DFT results

Calculations on trigonal ordered Ga0.25Al0.75N (P3m1, No. 156) (-1.5% (0001) biaxial strain) with PBEsol yield a cell volume per atom of 10.5 A^3/atom.
With PBEsol, we obtain for monoclinic tungsten diphosphide a cell volume per atom of 14.5 A^3/atom. As measured, it has a volume of 14.60 Å³/atom (diffraction).
Calculations on beta-silicon nitride (+1% (10-10) biaxial strain) with PBEsol yield a cell volume per atom of 10.7 A^3/atom. Experiment gives unstrained Si3N4 (P63/m) a volume of 10.40 Å³/atom (295 K, diffraction).
With PBE, we obtain for tetragonal SnTiBa2O6 (P4/mmm, No. 123) a cell volume per atom of 13.8 A^3/atom.
With PBEsol, we obtain for tetragonal ordered Hf0.5Zr0.5O2 (P-4m2, No. 115) a cell volume per atom of 11.0 A^3/atom.
With LAK, we obtain for tetragonal ordered In0.5Ga0.5P0.5As0.5 (P-4m2, No. 115) (+0.75% (001) biaxial strain) a cell volume per atom of 25.5 A^3/atom.
Calculations on orthorhombic perovskite dysprosium cobaltite with PBE+U yield a cell volume per atom of 10.5 A^3/atom. Experiment gives it a volume of 10.35 Å³/atom (diffraction).
With PET-MAD-S 1.6 (machine-learned potential), we obtain for orthorhombic CdSrLi2Sb2 (Pmc21, No. 26) a cell volume per atom of 26.4 A^3/atom.
With PET-OMat-S (machine-learned potential), we obtain for rhombohedral ordered GaSb0.5As0.5 (R3m, No. 160) a cell volume per atom of 26.9 A^3/atom.
With PBEsol, we obtain for Ge3Si3N8 (Cc) (-1.5% biaxial strain in the (100) plane) a cell volume per atom of 11.2 A^3/atom.
Calculations on trigonal NiPdSi (P3m1, No. 156) (+1% [1-100] uniaxial strain) with PBEsol yield a cell volume per atom of 12.6 A^3/atom.
With PBE, we obtain for monoclinic Al2Au2BaK (Cm, No. 8) a cell volume per atom of 26.9 A^3/atom.
Calculations on rhombohedral Co8TaTi3 (R3m, No. 160) with SevenNet-l3i5 (machine-learned potential) yield a cell volume per atom of 12.3 A^3/atom.
With LDA, we obtain for monoclinic ordered Ga0.25Al0.75As0.75Sb0.25 (Cm, No. 8) a cell volume per atom of 23.8 A^3/atom.
Calculations on Pb6Zn2S3Se5 (Pm) with PBEsol yield a cell volume per atom of 26.5 A^3/atom.
Calculations on BiSbO4 (P-4m2) with PET-OMAD-S (machine-learned potential) yield a cell volume per atom of 12.7 A^3/atom. Experimentally, BiSbO4 (C2/c) has a volume of 12.86 Å³/atom (293 K, diffraction).
With PBE, we obtain for tetragonal InFe2Hf2 (P4/mbm, No. 127) a cell volume per atom of 17.4 A^3/atom.
Calculations on trigonal AlGa2P3 (P3m1, No. 156) (+1% [0001] uniaxial strain) with PET-OMAD-S (machine-learned potential) yield a cell volume per atom of 20.3 A^3/atom.
With PET-OMat-S+D3(BJ) (machine-learned potential), we obtain for MgSn2O3 (P21/m) (+1.2% uniaxial strain along [010]) a cell volume per atom of 17.0 A^3/atom.
Calculations on tetragonal Ta2HfC3 (I4/mmm, No. 139) (-0.8% [100] uniaxial strain) with MACE-MPA-0 (machine-learned potential) yield a cell volume per atom of 11.5 A^3/atom.
Calculations on tetragonal magnesium titanate (I4/mcm, No. 140) with SevenNet-0 (machine-learned potential) yield a cell volume per atom of 10.7 A^3/atom. Experimentally, MgTiO3 (R-3) has a volume of 10.25 Å³/atom (diffraction).
Calculations on cubic MnNaH3 (Pm-3m, No. 221) (-1.5% (111) biaxial strain) with PBEsol (remark: not the ground state) yield a cell volume per atom of 9.9 A^3/atom.
Calculations on HgCdTe2 (P-4m2) with LDA yield a cell volume per atom of 33.8 A^3/atom.
Calculations on orthorhombic LiAg3S2 (Ibam, No. 72) (-0.75% [100] uniaxial strain) with CHGNet 0.3.0 (machine-learned potential) yield a cell volume per atom of 21.7 A^3/atom.
With LDA, we obtain for AuCu2I3 (P3m1) a cell volume per atom of 27.1 A^3/atom.
Calculations on orthorhombic ordered W0.25Mo0.75S2 (Pmm2, No. 25) with r²SCAN+D3(BJ) yield a cell volume per atom of 17.9 A^3/atom.
Calculations on vanadium dioxide(R) (-2.4% [001] uniaxial strain) with PBE yield a cell volume per atom of 9.9 A^3/atom. Measurements on unstrained VO2 (P42/mnm) find a volume of 9.77 Å³/atom (diffraction).
Calculations on GaAl2AsSb2 (P3m1) (-0.75% biaxial strain in the (0001) plane) with LDA yield a cell volume per atom of 25.8 A^3/atom.
Calculations on Ga5As2Sb3 (R3m) (+1% biaxial strain in the (0001) plane) with SevenNet-l3i5+D3(BJ) (machine-learned potential) yield a cell volume per atom of 26.1 A^3/atom.
With PBEsol, we obtain for rhombohedral ordered Mg0.5Hg0.5Se (R3m, No. 160) a cell volume per atom of 27.5 A^3/atom.
With r2SCAN, we obtain for PaIr3 (Pm-3m) a cell volume per atom of 16.8 A^3/atom. Measurements on PaIr3 (Pm-3m) find a volume of 16.57 Å³/atom (diffraction).
With SevenNet-0 (machine-learned potential), we obtain for rhombohedral ordered Mg0.5Zn0.5SiO3 (R3, No. 146) a cell volume per atom of 9.2 A^3/atom.